Calculated properties

With DFT (PBE), we obtain for SnSi4GeC4 (space group Cm) a cell volume per atom of 13 Å3/atom. With DFT (PBEsol), we obtain for orthorhombic Ca₂Ge a cell volume per atom of 27 Å3/atom. When Ca2Ge (P63mc) is measured, the volume is 31.39 Å³/atom (diffraction). Calculations on Fe (space group Fm3̄m, cubic) with EAM (force field) yield a cell volume per atom of 12 Å3/atom. Experiment gives Fe (Im-3m) a volume of 11.73 Å³/atom (diffraction). With PET-OMAD-S+D3(BJ) (machine-learned potential), we obtain for GeS₂ (space group P4₂/nmc, tetragonal) a cell volume per atom of 20 Å3/atom. As measured, GeS2 (I-42d) has a volume of 22.88 Å³/atom (diffraction). Calculations on GaInAg₂Se₄ (space group I4̄, tetragonal) with PET-OMat-S+D3(BJ) (machine-learned potential) yield a cell volume per atom of 26 Å3/atom. Calculations on ordered Sn₀.₅Si₀.₅O₂ (space group C222₁, orthorhombic) with r2SCAN meta-GGA yield a cell volume per atom of 16 Å3/atom. Calculations on Ga4AlP5 (space group R3m) with DFT-LDA yield a cell volume per atom of 20 Å3/atom. Calculations on Ga₂In₂SbP₃ (space group R3m, rhombohedral) with DFT (PBE) yield a cell volume per atom of 26 Å3/atom. Calculations on SnIn (space group Pm3̄m, cubic) with r2SCAN meta-GGA yield a cell volume per atom of 27 Å3/atom. With GFN1-xTB (tight binding), we obtain for ordered Ge₀.₁₂₅Si₀.₈₇₅ (space group Pm, monoclinic) a cell volume per atom of 22 Å3/atom. With SevenNet-0+D3(BJ) (machine-learned potential), we obtain for moganite (SiO₂) a cell volume per atom of 13 Å3/atom. In experiments on it, the volume is 12.67 Å³/atom (298 K, diffraction). Calculations on Mg₂CaS₃O₁₂ (space group P6₃/m, hexagonal) with DFT (PBE) yield a cell volume per atom of 13 Å3/atom. With DFT (PBE), we obtain for Ag₂BaS₂ (space group P3̄m1, trigonal) a cell volume per atom of 25 Å3/atom. Experimentally, it has a volume of 23.97 Å³/atom (diffraction). With r2SCAN+D4, we obtain for B6As (space group R-3m) a cell volume per atom of 9 Å3/atom. With PET-OMAD-S (machine-learned potential), we obtain for CuAgLu₂S₄ (space group Pm, monoclinic) a cell volume per atom of 20 Å3/atom. With MACE-MPA-0 (machine-learned potential), we obtain for RuNbBa₂O₆ (space group Fm3̄m, cubic) a cell volume per atom of 14 Å3/atom.